Calculated properties

Ti4MoBeTe2 (I4/mcm) was studied in r²SCAN, where its rigidity modulus equals 66 GPa and its elastic modulus equals 170 GPa.
Within r²SCAN, LiOH·2H$_2$O (P1) is found to have a magnetization M of 0.00 μB per atom.
GST-225 (P3m1) (gap: HSE06, wavelength: 589, thickness: 500) was studied in r²SCAN, where its calculated Kane energy at the minimum direct band gap equals 0.87 eV.
La4Ag6O4Se5 (I4/mmm) was studied in PBE, where its ρ equals 7.06 g/cm3, its ΔE vs. competing phases equals -2 meV/atom and its atomisation energy per atom equals 4.72 eV/atom.
barium dihydride (P4/nmm) was studied in G0W0 with spin-orbit coupling, where its calculated bandgap energy equals 4.55 eV.
F6 Mo1 Sc1 (P-6) was studied in r²SCAN, where its magnetization M equals 0.00 μB per atom.
Fe1 O3 Pb1 (Pnma) was studied in r²SCAN+U, where its volume per atom equals 11.9 A^3/atom.
As measured, As1 O3 Sb1 (P21/c) has a volume of 16.33 Å³/atom (diffraction). As1 O3 Sb1 (P2$_1$/c) was studied in r²SCAN, where its volume per atom equals 18.1 A^3/atom.
CaNiMn2O5 (Pbcm) was studied in r²SCAN+U, where its largest atomic magnetic moment equals 3.33 μ_B, its net magnetization equals 0.00 T and its min(E$_{non}$-FM) − E$_{FM}$ equals -16 meV per magnetic atom.
Within r²SCAN+rVV10, Co1 F3 H4 N1 (I4/mcm) is found to have a magnetization M of 0.00 μB per atom.
Within r²SCAN, hexagonal Mn5Si3 (P63/mcm) is found to have a magnetization M of 1.75 μB per atom.
In experiments on Cs1 S4 Si1 Tb1 (orthorhombic), the density is 3.966 g/cm³ (X-ray density). Within r²SCAN+rVV10, Cs1 S4 Si1 Tb1 (P2$_1$2$_1$2$_1$) is found to have a ρ of 4.02 g/cm3 and a ΔE vs. competing phases of -46 meV/atom.
Fe3 Ga1 O6 (Pc) was studied in r²SCAN, where its volume per atom equals 9.9 A^3/atom.
Within PBE, Eu1 Si1 Zn1 (P6$_3$/mmc) is found to have a magnetization M of 2.34 μB per atom.
Within r²SCAN, Al1 H6 Li1 Mg1 (P2$_1$) is found to have a volume per atom of 8.9 A^3/atom.
Within PBE, Cs5 Pr3 Te7 (P2/m) is found to have a ρ of 4.61 g/cm3 and a ΔE vs. competing phases of 136 meV/atom.